Calculated properties

According to r²SCAN, orthorhombic Ba2 N3 V1 in Cmce has an E_form of -1.30 eV atom⁻¹. According to r²SCAN, monoclinic H2 Na3 O6 Os1 in P2_1/m has an E_form of -1.46 eV atom⁻¹. At the r²SCAN level, hexagonal Ca1 O11 Ta4 in P6_322 shows an E_form of -3.22 eV atom⁻¹. At the r²SCAN level, hexagonal Be3 O4 Sr1 in P-62c shows an E_form of -2.99 eV atom⁻¹. At the r²SCAN level, cubic Ba2 O6 Sn1 Zr1 in Fm-3m shows an E_form of -3.06 eV atom⁻¹. According to r²SCAN+rVV10, monoclinic Ba2 Ca1 Ga2 P4 in C2/m has an E_form of -1.05 eV atom⁻¹. According to r²SCAN+U, orthorhombic Co1 O4 Pd1 Zn1 in Imma has an E_form of -1.15 eV atom⁻¹. At the r²SCAN+U level, Ba2CoUO6 in Fm-3m shows an E_form of -2.95 eV atom⁻¹. At the r²SCAN level, CsLi(NH2)2 in P6222 shows an E_form of -0.51 eV atom⁻¹. According to r²SCAN+rVV10, monoclinic Pb6 S5 in C2/m has an E_form of -0.51 eV atom⁻¹. At the r²SCAN level, AlN in F-43m shows an E_form of -1.61 eV atom⁻¹. Experiment gives AlN (hexagonal, P63mc) a formation enthalpy of -318.6 kJ/mol. At the r²SCAN level, alpha-BaCaAlF7 shows an E_form of -4.13 eV atom⁻¹. According to r²SCAN+rVV10, MnGe2Se4 in R-3m has an E_form of -0.43 eV atom⁻¹. According to r²SCAN, Nb5Si3 in I4/mcm has an E_form of -0.74 eV atom⁻¹. In the lab, it shows a formation enthalpy of -451.9 kJ/mol (tetragonal, 298 K). At the r²SCAN level, MgTa2O6 in P321 shows an E_form of -3.12 eV atom⁻¹. At the r²SCAN+rVV10 level, monoclinic F5 O2 Sb3 in P2/c shows an E_form of -2.18 eV atom⁻¹. At the r²SCAN+U level, triclinic O6 Sr3 V2 in P-1 shows an E_form of -2.89 eV atom⁻¹. According to r²SCAN+U, cubic Ca3 Mo2 O12 Si3 in Ia-3d has an E_form of -3.04 eV atom⁻¹. At the r²SCAN+rVV10 level, monoclinic Li2 Se3 Sn1 in Cc shows an E_form of -0.95 eV atom⁻¹. At the r²SCAN level, γ′-V2O5 in Pnma shows an E_form of -2.46 eV atom⁻¹. As measured, V2O5 (Pmmn) has a formation enthalpy of -1551 kJ/mol (powder, 298 K, standard enthalpy quoted from the CRC Handbook). At the r²SCAN level, monoclinic Al1 O5 Sr1 Ta1 in C2/c shows an E_form of -3.32 eV atom⁻¹. At the r²SCAN+rVV10 level, tetragonal Ag1 Ge1 In1 Se4 in I-4 shows an E_form of -0.43 eV atom⁻¹. According to r²SCAN+rVV10, tetragonal Cd2 Cl7 Rb3 in I4/mmm has an E_form of -1.90 eV atom⁻¹. At the r²SCAN level, PbZr3O8 in I-42m shows an E_form of -3.00 eV atom⁻¹.